Calculated properties

ScAlGe (P21/m) | DFT (PBEsol) | atomic volume: 17.6 Å³/atom
Er2AsO2 (I4/mmm) | DFT (r2SCAN) | density of states within about 0.2 eV of the Fermi energy: 2.053 states/eV per atom | DOS spin polarization near E_F: -92.89 % | highest spin moment of any atom: 2.837 μ_B
ZrTaSi2 (Pmc21) | DFT (r2SCAN) | λ_ep: 0.459 | electronic mean free path ℓ at 300 K: 5.800 nm
Cu2InGaO4 (Pmma) | DFT (r2SCAN) | lowest zone-center optical phonon frequency (negative if imaginary): 43.79 cm⁻¹ | Tr(κ_L)/3 at 300 K: 14.16 W/m-K | orientation-averaged phonon thermal conductivity at 300 K for isotopically pure material: 14.28 W/m-K
AgSn4 (Ccce) | r²SCAN+D3(BJ)+SOC | atomic volume: 25.2 Å³/atom
2H-tungsten diselenide, +6.75% shear strain between [1-100] and [11-20] | rVV10 (remark: without LO-TO splitting) | highest-frequency Γ mode without LO–TO splitting: 290 cm⁻¹; vs measured: unstrained WSe2 (P63/mmc): highest zone-centre phonon 310 cm⁻¹ (resonant Raman scattering)
Cu3In2Te2 (R-3m) | DFT (r2SCAN) | atomic volume: 22.5 Å³/atom
PbSnSSe (R-3m) | DFT (PBEsol) | atomic volume: 26.0 Å³/atom
Zn2CdC3N6 (C2/m) | DFT (r2SCAN) | ΔH_f: -0.09 eV/atom
MoPtAl2 (P4/mmm), -3% biaxial strain in the (001) plane | rSCAN | atomic volume: 14.4 Å³/atom
In6PAs4Sb (Pmm2) | OFR2 | calculated energy gap: 0.00 eV
In3Ga2Al2As7 (R3m) | hybrid DFT (HSE06) | calculated energy gap: 0.80 eV
Ca2Rh3Mg (R-3m) | TPSS (remark: doubtful: the average over energy may be far from the value at the Fermi level itself, and can even change the other way) | density of states within about 0.4 eV of the Fermi energy: 0.896 states/eV per atom
dicalcium silicate (Fddd) | hybrid DFT (HSE06) (remark: doubtful) | hole effective mass (harmonic mean over directions): 1.613 m_0
IrGe2 (Pnnm) | DFT (r2SCAN) | ΔH_f: -0.23 eV/atom
stannite-type copper zinc germanium selenide | PET-MAD-S 1.6 (machine-learned potential) | lowest zone-center optical phonon frequency (negative if imaginary): 62.74 cm⁻¹
Ti2NbIr (Ama2) | PET-OMAD-S (machine-learned potential) | ΔH_f: -0.55 eV/atom
YBr2Cl (P1) | PET-OMat-S+D3(BJ) (machine-learned potential) | bulk modulus K: 12 GPa
In6P3As2Sb (P3m1) | DFT (r2SCAN) | atomic volume: 28.2 Å³/atom
chalcopyrite ZnSnAs2 (I-42d), at 2 GPa | MACE-MPA-0 (machine-learned potential) | atomic volume: 25.4 Å³/atom; vs measured: ZnSnAs2 (I-42d) at ambient pressure: volume 25.04 Å³/atom (diffraction)
K4HCl2Br (P2/m) | DFT (PBEsol) (remark: without LO-TO splitting) | highest-frequency Γ mode without LO–TO splitting: 455 cm⁻¹
NiPdAu2Sn8 (I4/mmm) | DFT (PBEsol) | atomic volume: 22.9 Å³/atom
MgCu2GeTe3Se (Cm) | r²SCAN0 | calculated energy gap: 1.90 eV
PtPd3Mn4 (I4/mmm), -2.4% uniaxial strain along [100] | hybrid DFT (HSE06) | atomic volume: 15.3 Å³/atom